bcc Mo, uniaxial strain ∥ [001]: +1.2%
functional: SG4
volume per atom: 15.4 Å³ per atom
experiment: unstrained Mo (Im-3m): volume = 15.57 Å³/atom (diffraction)

HfSiS (P4/nmm)
functional: rVV10
volume per atom: 17.1 Å³ per atom
experiment: volume = 16.52 Å³/atom (diffraction)